{"formula": "rocksalt magnesium telluride", "lab value": "MgTe (P63mc): volume 32.42 Å³/atom (diffraction)", "xc": "DFT-PBEsol", "cell volume per atom [Å3/atom]": 25.8}
{"formula": "Ga2Al2N3As", "sg": "P3m1", "xc": "PBE+D3(BJ)", "remark": "doubtful: the average over energy may be far from the value at the Fermi level itself, and can even change the other way", "DOS near EF (about ±0.2 eV) [states/eV per atom]": 0.112}
{"formula": "Pb3S2Se", "sg": "Cmmm", "xc": "HSE06@PBE", "remark": "doubtful: the cells may differ in a second way, such as a distortion that only some of them made, so their differences needn't come from the stated change", "calculated energy band gap [eV]": 0.72}
{"formula": "Hf2SiO", "sg": "R-3m", "xc": "DFT (LDA)", "remark": "doubtful", "DOS near EF (about ±0.2 eV) [states/eV per atom]": 0.237}
{"formula": "HfTaFe4", "sg": "P63mc", "xc": "DFT (LDA)", "DOS near EF (about ±0.4 eV) [states/eV per atom]": 1.293, "near-EF spin polarization [%]": -10.62, "largest atomic spin magnetic moment [Bohr magnetons]": 1.389}
{"formula": "Ga7P5As2", "sg": "R3m", "case": "+1.5% biaxial strain in the (10-10) plane", "xc": "GFN1-xTB (tight binding)", "elastic strain energy [meV atom⁻¹]": 3.981, "average in-plane normal stress (+ tensile, − compressive) [GPa]": 1.838}
{"formula": "CoAg3 intermetallic", "sg": "P-6m2", "case": "+1% biaxial strain in the (0001) plane", "xc": "DFT-PBE", "net magnetic moment μ [μB/atom]": 0.45}
{"formula": "B2 AlPd", "sg": "Pm-3m", "case": "+1.6% uniaxial strain along [110]", "xc": "MEAM (force field)", "cell volume per atom [Å3/atom]": 13.3}
{"formula": "MgZnO2", "sg": "P3m1", "case": "+3% biaxial strain in the (11-20) plane, other dimensions held", "xc": "rigid-ion Morse (force field)", "lowest zone-center optical phonon frequency (negative if imaginary) [cm⁻¹]": 132.7}
{"formula": "SnS2", "case": "sheet", "xc": "MS2", "electron affinity χ [eV]": 4.98}
{"formula": "RuNiAl2", "sg": "P4/mmm", "xc": "revPBE", "DOS near EF (about ±0.2 eV) [states/eV per atom]": 0.344, "average vF [10⁵ m/s]": 5.329}
{"formula": "YSc2GaN4 (yttrium scandium gallium nitride)", "sg": "R3m", "xc": "DFT-PBE", "total (electronic + ionic) dielectric constant": 59.0}
{"formula": "Mn2AgAl", "sg": "P4/mmm", "case": "spins alternating (110) planes", "xc": "DFT-PBEsol", "net magnetic moment μ [μB/atom]": 0.00}
{"formula": "Si3C2Ge", "sg": "I-4m2", "case": "-0.8% uniaxial strain along [110]", "xc": "DFT-PBEsol", "DOS near EF (about ±0.2 eV) [states/eV per atom]": 0.195}
{"formula": "Ba2Ta2O7 (barium tantalum oxide)", "sg": "Fd-3m", "case": "on the lattice of Sr2Ta2O7", "xc": "HSE06@PBE", "calculated energy band gap [eV]": 2.64}
{"formula": "Al2O3 (aluminum oxide)", "sg": "R-3", "case": "-4.5% biaxial strain in the (0001) plane", "xc": "DFT-PBEsol", "average electron effective mass [m₀]": 0.42}
{"formula": "CeYCo6B4 (cerium yttrium cobalt boride)", "sg": "P6/mmm", "case": "+3% biaxial strain in the (0001) plane, other dimensions held", "xc": "DFT-r2SCAN", "remark": "doubtful", "elastic strain energy [meV atom⁻¹]": 28.81}
{"formula": "Sr2PbTiO6 (strontium lead titanium oxide)", "sg": "P4/mmm", "xc": "DFT-HSE06", "calculated direct band gap [eV]": 2.332}
{"formula": "Ta3NbO10", "sg": "Amm2", "case": "-3.6% biaxial strain in the (001) plane", "xc": "GLLB-SC", "calculated energy band gap [eV]": 5.52}
{"formula": "ZrNbH4", "sg": "R-3m", "xc": "PET-OMat-S (machine-learned potential)", "remark": "without LO-TO splitting", "highest optical phonon frequency at Γ [cm⁻¹]": 1342}
{"formula": "NiWO4 (nickel tungstate)", "sg": "P2/c", "case": "spins alternating (100) planes", "lab value": "NiWO4 (P2/c): ordered moment 2.25 μB (for Ni, by neutron diffraction, on a single crystal)", "xc": "DFT-PBE", "largest atomic spin magnetic moment [Bohr magnetons]": 1.495, "ΔE relative to the ferromagnetic (FM) start [meV per Ni atom]": -31.03}
{"formula": "CaO2 (calcium peroxide)", "sg": "I4/mmm", "lab value": "a = 3.54, c = 5.91 Å (C11)", "xc": "DFT-r2SCAN", "remark": "doubtful", "lattice parameter c [Å]": 6.734}
{"formula": "RuCoPdSi6 (ruthenium cobalt palladium silicide)", "sg": "I4mm", "xc": "MACE-MPA-0 (machine-learned potential)", "G_Hill [GPa]": 31.54, "E_VRH [GPa]": 88.76, "C11 [GPa]": 186.9, "C12 [GPa]": 128.3, "C13 [GPa]": 154.6, "C33 [GPa]": 205.2}
{"formula": "Ge3C", "sg": "P3m1", "xc": "GFN1-xTB (tight binding)", "G_Hill [GPa]": 30.81, "E_VRH [GPa]": 83.40, "C11 [GPa]": 128.3, "C12 [GPa]": 83.04, "C13 [GPa]": 57.22, "C33 [GPa]": 208.6}
{"formula": "AgAsSe2", "sg": "R-3m", "case": "at 1 GPa", "lab value": "AgAsSe2 (R-3m) at ambient pressure: volume 22.54 Å³/atom (diffraction)", "xc": "DFT-r2SCAN", "cell volume per atom [Å3/atom]": 21.1}
{"formula": "SrPbHf2O6 (strontium lead hafnium oxide)", "sg": "P4/nbm", "xc": "DFT-PBEsol", "average electron effective mass [m₀]": 0.89}
{"formula": "AuMn intermetallic", "sg": "Pm-3m", "lab value": "AuMn (distorted CsCl type, P4/mmm): ordered moment 3.5 μB (for Mn)", "xc": "DFT-PBEsol", "remark": "not the ground state", "C12 [GPa]": 131.5, "C44 [GPa]": 83.60, "largest atomic spin magnetic moment [Bohr magnetons]": 3.801, "Hill-averaged Poisson ratio": 0.377}
{"formula": "TiNbO4 (titanium niobium oxide)", "sg": "I-4m2", "case": "+1.6% biaxial strain in the (001) plane, other dimensions held", "xc": "PW91", "DOS near EF (about ±0.2 eV) [states/eV per atom]": 0.589, "near-EF spin polarization [%]": 74.18, "largest atomic spin magnetic moment [Bohr magnetons]": 0.421}
{"formula": "Ga2TeS", "sg": "R-3m", "xc": "PET-OMat-S (machine-learned potential)", "cell volume per atom [Å3/atom]": 22.3}
{"formula": "Ti3Sn intermetallic", "sg": "Pm-3m", "case": "-0.75% uniaxial strain along [001]", "xc": "SevenNet-l3i5 (machine-learned potential)", "lowest zone-center optical phonon frequency (negative if imaginary) [cm⁻¹]": 99.27}
{"formula": "Cu3AsS4", "sg": "Pmn21", "case": "+1.5% biaxial strain in the (001) plane", "lab value": "unstrained Cu3AsS4 (Pmn21): volume 18.27 Å³/atom (diffraction)", "xc": "DFT-PBEsol", "cell volume per atom [Å3/atom]": 18.1}
{"formula": "HgSiNP", "sg": "P3m1", "case": "+0.75% uniaxial strain along [11-20]", "xc": "DFT-PBE", "lowest zone-center optical phonon frequency (negative if imaginary) [cm⁻¹]": 62.35}